{"compound": "monoclinic In3GaAs2Sb2", "space_group": "Cm", "system": "(010) slab, 8.8 Å film", "method": "HSE", "electron affinity [eV]": 3.74}
{"compound": "rhombohedral InGaZnO4", "space_group": "R3m", "system": "(11-20) slab, 5.0 Å film", "method": "vdW-DF2", "electron affinity [eV]": 4.96}
{"compound": "CdI2-type NiO2", "system": "two-dimensional structure, 3 layers", "method": "PBE+D2", "electron affinity [eV]": 7.05}
{"compound": "monoclinic Mg3Zn3SSe5", "space_group": "Cm", "system": "(010) slab, 18.5 Å film", "method": "PBEsol+D3(BJ)", "electron affinity [eV]": 4.12}
{"compound": "3R-WS2", "space_group": "R3m", "system": "sheet, 1 layer", "method": "GGA-PBE", "electron affinity [eV]": 3.75}
{"compound": "GaP", "system": "(110) slab, 5.8 Å film", "method": "GGA-PBE", "electron affinity [eV]": 4.91, "experiment": "electron affinity 3.45 eV (single crystal, (110) face, cleaved surface, approximate preliminary value, photoemission)"}
{"compound": "3R-MoSSe", "system": "two-dimensional structure, 2 layers", "method": "optB86b-vdW", "remark": "doubtful", "electron affinity [eV]": 5.02}
{"compound": "monoclinic ZrO2", "space_group": "P21/c", "system": "(010) surface, 7.8 Å film", "method": "LDA", "electron affinity [eV]": 1.78, "experiment": "ZrO2 (phase not stated): electron affinity 2.4 eV"}
{"compound": "diamond-cubic Ge", "space_group": "Fd-3m", "system": "(001) surface, 10.0 Å film, hydrogen-capped", "method": "rSCAN", "electron affinity [eV]": 3.48}
{"compound": "Rh2O3(II)-type In2O3", "system": "(100) slab, 16.0 Å film", "method": "GGA-PBE", "electron affinity [eV]": 4.98, "experiment": "In2O3 (Ia-3): electron affinity 4.5 eV"}
{"compound": "trigonal MgZn2O3", "space_group": "P3m1", "system": "(11-20) slab, 4.8 Å film", "method": "LDA", "electron affinity [eV]": 4.00}
{"compound": "monoclinic BaThTe4", "space_group": "C2/m", "system": "(110) slab, 5.7 Å film", "method": "r²SCAN+D4", "electron affinity [eV]": 3.98}
{"compound": "Al5P4As", "space_group": "I-4", "system": "(100) surface, 8.8 Å film", "method": "revPBE", "electron affinity [eV]": 4.52}
{"compound": "α-quartz SiO2", "space_group": "P3_121", "system": "(0001) slab, 10.9 Å film", "method": "r²SCAN", "electron affinity [eV]": 4.47, "experiment": "SiO2 (phase not stated): electron affinity 0.9 eV"}
{"compound": "MgZnO2", "system": "slab model of the (11-20) surface, about 8 Å thick ({110} on the underlying cubic axes)", "method": "r²SCAN+rVV10", "electron affinity [eV]": 3.49}
{"compound": "monoclinic Bi3SbTe6", "space_group": "Cm", "system": "two-dimensional structure, 2 layers", "method": "HSE06@PBE", "electron affinity [eV]": 4.24}
{"compound": "InSbSTe2", "system": "two-dimensional structure", "method": "GGA-PBEsol", "remark": "doubtful", "electron affinity [eV]": 5.26}
{"compound": "orthorhombic BaAg2SnSe4", "space_group": "I222", "system": "(010) slab, 3.9 Å film", "method": "HSE06@PBE", "electron affinity [eV]": 3.68}
{"compound": "orthorhombic RbAlO2", "space_group": "Pna2_1", "system": "(010) slab, 4.0 Å film", "method": "GGA-PBE", "electron affinity [eV]": 1.98}
{"compound": "β-Ga2O3", "system": "(100) slab, 18.2 Å film", "method": "GGA-PBEsol", "electron affinity [eV]": 5.16, "experiment": "electron affinity 4 eV (single crystal, (100) face, photoemission spectroscopy)"}
{"compound": "trigonal K2PdC2", "space_group": "P-3m1", "system": "(11-20) slab, 10.4 Å film", "method": "GGA-PBE", "electron affinity [eV]": 1.47}
{"compound": "monoclinic SnPtS4", "space_group": "C2/m", "system": "two-dimensional structure, 3 layers", "method": "rSCAN", "electron affinity [eV]": 5.25}
{"compound": "trigonal Y2O2Se", "space_group": "P-3m1", "system": "(11-20) slab, 7.7 Å film", "method": "GGA-PBE", "electron affinity [eV]": 2.27}
{"compound": "WMoO6", "space_group": "Pm", "system": "sheet, 2 layers", "method": "LDA", "remark": "doubtful", "electron affinity [eV]": 7.35}